{"compound": "BiHgS2Cl", "space_group": "C2/m", "method": "vdW-DF3-opt2", "V/N [A^3/atom]": 27}
{"compound": "NaB3O5", "space_group": "Pccn", "system": "non-spin-polarized", "method": "r2SCAN+rVV10", "V/N [A^3/atom]": 10, "experiment": "NaB3O5 (P21/c): volume 11.12 Å³/atom (diffraction)"}
{"compound": "MoNaBr4", "space_group": "I41md", "method": "DFT-r2SCAN", "mass per unit volume [g cm⁻³]": 4.25, "E_compound − E_competing phases [meV per atom]": 112, "E_coh [eV atom⁻¹]": 3.03}
{"compound": "Ca3Mn4Sc2O11", "space_group": "Cm", "method": "r2SCAN+U", "remark": "the magnetic order is undecided", "magnetization M [Bohr magnetons per atom]": 0.1}
{"compound": "ThTc2O6", "space_group": "R32", "method": "r2SCAN linear response, Monte Carlo", "T_N (linear response) [K]": 707}
{"compound": "KSbO2", "space_group": "C2/c", "method": "DFT-r2SCAN", "magnetization M [Bohr magnetons per atom]": 0.0}
{"compound": "SnLi8Si", "space_group": "C2/m", "method": "DFT-r2SCAN", "V/N [A^3/atom]": 17}
{"compound": "LuTlO2", "space_group": "R-3m", "method": "DFT-HSE06", "theoretical smallest direct band-gap energy E_g,dir [eV]": 2.17, "mass per unit volume [g cm⁻³]": 10.49}